Formula, Space group, Case, lab value, Functional, Remark, Result
orthorhombic Cu11LiPt4, Ama2, two widely spaced dopants, -, r2SCAN+D3(BJ)-ATM, -, DOS within ~0.4 eV of E_F 0.416 states/eV per atom; defect–defect interaction energy (negative if attractive) 0.018 eV
orthorhombic CaCu2O3, Pmmn, "Au(Cu), substitution level 1/16", -, DFT (r2SCAN), -, substitution energy 1.51 eV
rhombohedral Cl6IrLiNa2, R3, "Pb(Na) (site 1 of 2), substitution level 1/8", -, hybrid DFT (HSE06), -, calculated largest gap near E_F 2.940 eV; calculated energy separation between the highest filled and lowest empty states 0.000 eV; total magnetic moment per cell 1 Bohr magnetons; maximum atom-resolved spin moment 0.193 Bohr magnetons
tetragonal CdSn3Te4, P4/mmm, "(110)-oriented surface, 6.2 Å thick film", -, HISS, doubtful: it includes the strain energy of another functional's geometry, E_surf 0.12 J m⁻²
trigonal OSn2Ti6, P-3m1, "(0001)-oriented surface, 4.7 Å thick film", -, PBEsol+DMFT, -, maximum dynamically screened moment of a d shell in the paramagnetic state 0.365 Bohr magnetons; max. d-shell μ_inst 1.696 Bohr magnetons; quasiparticle mass enhancement factor m*/m_b 1.365
tetragonal CaCu4Ni2, I4/mmm, -, -, DFT (PBEsol), -, bulk modulus 130 GPa
tetragonal B2La2N2NiRh, P-4m2, "Al(B), 12.5% Al doping", -, PBEsol+DMFT, -, maximum dynamically screened moment of a d shell in the paramagnetic state 0.051 Bohr magnetons; max. d-shell μ_inst 1.224 Bohr magnetons
NiTa2O6, P42/mnm, -, "ordered moment = 1.6 μB (for Ni, 1.5 K, neutron powder diffraction)", AM05+U, -, maximum atom-resolved spin moment 1.789 Bohr magnetons
orthorhombic B2CW2, Imm2, -, -, N12, -, E_form 0.14 eV atom⁻¹
monoclinic Ag3Au5Ca2In4Mg2, Cm, -, -, mBEEF, -, calculated electronic band gap 0.00 eV
cubic NiScSn, F-43m, "Au(Ni), substitution level 1/8", -, DFT (r2SCAN), -, lattice parameter a 6.183 angstrom; mean dopant–neighbour distance over the 8 closest atoms 2.805 angstrom; atomic volume change ΔΩ/Ω_0 2.208 %
hexagonal C2N2NbZr3, P-6m2, "W(Nb), substitution level 1/4", -, HISS, -, DOS within ~0.4 eV of E_F 0.244 states/eV per atom
tetragonal Ca3LaMg4, P4/mmm, "neutral La(Ca) (site 1 of 2), 32 atoms/cell", -, rev-vdW-DF2, -, DOS within ~0.4 eV of E_F 0.959 states/eV per atom
rhombohedral BCl2O3RbZn2, R32, "Cd(Zn), 12.5% Cd doping", undoped BCl2O3RbZn2 (R32): optical gap = 6.25 eV (UV absorption edge), r2SCANh, -, calculated largest gap near E_F 4.947 eV; calculated energy separation between the highest filled and lowest empty states 4.947 eV
orthorhombic RuSiTi, Pnma, "(010)-oriented surface, 7.9 Å thick film", -, DFT (PBEsol), -, DOS within ~0.2 eV of E_F 0.804 states/eV per atom
Nb4V2CN5, P3m1, "neutral O interstitial, 48-atom cell", -, DFT (r2SCAN), -, DOS within ~0.4 eV of E_F 0.315 states/eV per atom
CaMg5Cu2, Immm, -, -, r2SCAN+rVV10, -, volume 21.3 A^3/atom
tetragonal AlMgPt2, I4/mmm, "(100)-oriented surface, 4.1 Å thick film", -, DFT (PBEsol), doubtful, DOS within ~0.2 eV of E_F 0.499 states/eV per atom
cubic Co2MnSn, Fm-3m, "Bi(Sn), substitution level 1/8", -, DFT (r2SCAN), -, lattice parameter a 5.970 angstrom; mean dopant–neighbour distance over the 8 closest atoms 2.608 angstrom; atomic volume change ΔΩ/Ω_0 0.958 %
trigonal Mo2S3Te5V2, P3m1, "neutral v(Mo) (site 1 of 2), 36 atoms/cell", -, PBEsol+DMFT, -, maximum dynamically screened moment of a d shell in the paramagnetic state 0.836 Bohr magnetons; max. d-shell μ_inst 2.056 Bohr magnetons
tetragonal HfN2Nb2W, P4mm, -, -, mBEEF, -, DOS within ~0.4 eV of E_F 0.661 states/eV per atom
monoclinic Al3In4P5Sb2, Cm, "Te(Sb) (next to 3 Al and 1 In), substitution level 1/4", -, DFT (PBEsol), doubtful: it relaxed to a cell whose proportions differ from the given one's by over 8%, calculated largest gap near E_F 0.487 eV; calculated energy separation between the highest filled and lowest empty states 0.000 eV
tetragonal CaO5Sr4, I4/m, "(001)-oriented surface, 7.6 Å thick film", -, DFT (PBEsol), -, E_surf 0.59 J m⁻²
rhombohedral LaS2Y, R-3m, "neutral V(La), 28 atoms/cell", -, DFT (r2SCAN), -, DOS within ~0.4 eV of E_F 0.418 states/eV per atom
orthorhombic Ag2In, Cmcm, "(001)-oriented surface, 9.6 Å thick film", -, DFT (r2SCAN), -, E_surf 0.66 J m⁻²
monoclinic Br4HgInPbTl, Cm, -, -, DFT (r2SCAN), -, bulk modulus 17 GPa
hexagonal NiPd3, P6_3/mmc, "(0001)-oriented surface, 4.4 Å thick film", -, DFT (r2SCAN), -, calculated electronic band gap 0.00 eV
La2Pt6Zn, -, "(0001) surface slab, approximately 12 Å thick, indexed in the ordered unit cell, with Ni on the outermost Pt sites", -, DFT (PBEsol), -, vacuum work function 4.53 eV
monazite-type AsLaO4, -, -, "formation enthalpy = -1556.9 kJ/mol, or -2.6894 eV/atom (298 K)", BEEF-vdW, doubtful: it includes the strain energy of another functional's geometry, E_form -2.41 eV atom⁻¹
tetragonal CuNi3, I4/mmm, "neutral V(Ni) (site 2 of 3), 32 atoms/cell", -, DFT (r2SCAN), -, DOS within ~0.4 eV of E_F 1.056 states/eV per atom; DOS spin polarization near E_F -67.98 %; total magnetic moment per cell 13.89 Bohr magnetons; maximum atom-resolved spin moment 0.748 Bohr magnetons
tetragonal Si2Ta2Ti, P4/mbm, "Ge(Si), substitution level 1/12", -, hybrid DFT (HSE06), -, substitution energy 0.66 eV
orthorhombic Al2BaSe2Te2, Cccm, "P(Se), substitution level 1/8", -, PBEsol+SOC, "doubtful: the moment doesn't fit the electron count, so bands are partly filled on this k-mesh", total magnetic moment per cell 0.867 Bohr magnetons; maximum atom-resolved spin moment 0.231 Bohr magnetons; largest single-atom μ_orb (magnitude) 0.006 Bohr magnetons